Computed values

crystal & symmetry & case & functional & remark & calculated smallest direct gap [eV] & experiment \\
\hline
O$_{6}$PbSr$_{2}$Zr & No. 38 & - & GGA-PBE & - & 1.105 & - \\
Cl$_{2}$Hg & No. 137 & - & rev-vdW-DF2 & - & 1.475 & Cl2Hg (Pnma): band gap 4.4 eV \\
AgCl$_{6}$Li$_{5}$ & No. 12 & +2% biaxial strain in the (010) plane, other dimensions held & LDA & - & 3.461 & - \\
BrCdCsI$_{2}$ & No. 47 & +2.4% uniaxial strain along [010], other dimensions held & LDA & - & 1.196 & - \\
Ge$_{2}$SSe & No. 38 & - & LDA & - & 0.702 & Ge2SSe (alloy, Pnma): smallest direct gap 1.38 eV (polarised absorption and photoreflectance) \\
Sn4SSeTe2 & Pm & - & LDA & - & 0.585 & - \\
ScTaO4 & P21/c & -3.6% biaxial strain in the (001) plane, other dimensions held & optB88-vdW & - & 4.012 & - \\
h-GaTe & - & - & GGA-PBEsol & - & 0.620 & GaTe (P63/mmc): smallest direct gap 1.45 eV (film, optical transmission) \\
AlGaInN$_{5}$Sc$_{2}$ & No. 8 & +3% biaxial strain in the (001) plane & r2SCAN+rVV10 & - & 2.296 & - \\
1T-HfSe2 & P-3m1 & -1.5% biaxial strain in the (0001) plane & GGA-PBE & doubtful: the gap is so narrow that the bands may be crossed or inverted & 1.137 & unstrained HfSe2 (1T, P-3m1): smallest direct gap 2.02 eV (reflectivity) \\
In3GaO6 & R3 & - & vdW-DF-cx & - & 1.209 & - \\
2H-WSe2 & P63/mmc & +3% uniaxial strain along [11-20], other dimensions held & PBE0 & - & 2.514 & unstrained WSe2 (2H, P63/mmc): smallest direct gap 1.73 eV \\
LuO$_{7}$Si$_{2}$Y & No. 5 & +0.8% uniaxial strain along [001] & TPSS & - & 5.090 & - \\
Hf2GeSiO8 & I-4 & -1.5% biaxial strain in the (110) plane & WC & - & 4.415 & - \\
AuNa$_{2}$P & No. 63 & +1% uniaxial strain along [001] & HSE06@PBE & - & 0.813 & - \\
GeO2 & Cc & -1.5% biaxial strain in the (001) plane & HSE06@PBE & - & 5.241 & unstrained GeO2 (rutile, P42/mnm): band gap 4.68 eV \\